Cd6SSe2Te3 in Cm | PET-OMAD-S (machine-learned potential) | wavenumber of the lowest-lying optical phonon at the Brillouin zone centre (negative if imaginary): 26.37 1/cm
rhombohedral Nb6TaN7 in R-3, at 6 GPa | r²SCAN | calculated energy band gap: 0.00 eV
monoclinic BiAgPBr in Pm, at 1.5 GPa | LDA | mean atomic volume: 22.6 Å^3/atom
alpha-NaS in P-62m, -3% uniaxial strain along [1-100] | PBE+D4 | reciprocal of the direction-averaged inverse hole effective mass: 1.044 m_0
Co4GeSi3 in R3, -1% biaxial strain in the (10-10) plane | GGA-PBEsol | E_strain: 2.931 meV/atom | mean in-plane stress (negative in compression): -4.339 GPa
trigonal Ta2HfN3 in P-3m1 | r²SCAN | mean atomic volume: 10.9 Å^3/atom
monoclinic NbTaTiN3 in C2/c | rSCAN (remark: doubtful: it includes the strain energy of another functional's geometry) | E_f: -1.40 eV/atom
SnMoO4F2 in Pmmm | GGA-PBE | calculated density: 4.212 g/cm^3 | mean NN distance: 1.918 Å | unit-cell parameter a: 3.842 Å | unit cell dimension b: 4.141 Å | lattice parameter c: 7.846 Å | average distance from the Sn site to its 6 nearest neighbors: 2.034 Å
Al2PBi in P3m1, +2.4% biaxial strain in the (11-20) plane | r²SCAN | mean atomic volume: 26.9 Å^3/atom
monoclinic Ti2WNbO8 in P2/m | PET-OMAD-S (machine-learned potential) | G_H: 91.17 GPa | modulus of elasticity (Hill average): 241.7 GPa
tetragonal PCoO3 in P4mm, at 5 GPa | GGA-PBEsol | mean atomic volume: 9.7 Å^3/atom
rhombohedral ordered Sn0.125Ge0.125Si0.75 in R3m, (0001) biaxial strain, ε = +2.4% | GFN1-xTB (tight binding) | wavenumber of the lowest-lying optical phonon at the Brillouin zone centre (negative if imaginary): 68.96 1/cm
NbAsBr, two-dimensional crystal | GGA-PBEsol | mean NN distance: 2.592 Å | thickness t measured between outermost atomic centres: 3.391 Å | unit-cell parameter a: 3.451 Å | average distance from the Nb site to its 6 nearest neighbors: 2.618 Å
monoclinic Mn3RuN in C2 | GGA-PBE (remark: not the ground state; doubtful) | mean first-shell distance ⟨R⟩ for the Mn site: 1.844 Å
gamma-CuTi-type AgTi, at 6 GPa | r²SCAN (remark: doubtful) | electronic density of states near the Fermi level (within about 0.2 eV): 0.391 states/eV per atom | mean magnitude of the group velocity on the Fermi surface: 4.316 10⁵ m/s
tetragonal Co2TaCu in P4/mmm, at the lattice parameters of TiTaCo2 | GGA-PBEsol | net spin moment: 0.00 μB per atom
calcite-type AlBO3, (0001) biaxial strain, ε = +3% | GGA-PBEsol | wavenumber of the lowest-lying optical phonon at the Brillouin zone centre (negative if imaginary): 306.6 1/cm | mean electronic dielectric constant ε_∞: 3.303 | long-wavelength index of refraction (isotropic average): 1.817 | signed birefringence (n_ε − n_ω): -0.108
tetragonal Al2YLaO6 in I-42m, -0.8% uniaxial strain parallel to [100] | GGA-PBE | mean atomic volume: 10.7 Å^3/atom
tetragonal HfBa2O4 in I4/mmm | GGA-PBE | mean atomic volume: 17.1 Å^3/atom
Cu2GaAlTe4 in I-4 | PET-OMat-S+D3(BJ) (machine-learned potential) | G_H: 23.47 GPa | modulus of elasticity (Hill average): 61.82 GPa | C11: 75.39 GPa | C12: 47.09 GPa | C13: 46.88 GPa | C33: 74.87 GPa
cubic Li2O in Fm-3m, (001) biaxial strain, ε = +2.4% | GW (G0W0 from PBE) | calculated energy band gap: 7.07 eV [observed: unstrained Li2O (Fm-3m): optical gap = 6.6 eV (optical absorption)]
orthorhombic ordered SrHf0.5Ti0.5O3 in Pmm2, (001) biaxial strain, ε = -1.5% | MACE-MPA-0 (machine-learned potential) | E_strain: 6.096 meV/atom | mean in-plane stress (negative in compression): -4.786 GPa
B2 RuSc in Pm-3m, at 6 GPa | GGA-PBE | electronic density of states near the Fermi level (within about 0.2 eV): 0.896 states/eV per atom | mean magnitude of the group velocity on the Fermi surface: 5.254 10⁵ m/s
WHfO4 in Pmn21 | CHGNet 0.3.0 (machine-learned potential) (remark: doubtful: it relaxed to a cell whose proportions differ from the given one's by over 8%) | mean atomic volume: 12.6 Å^3/atom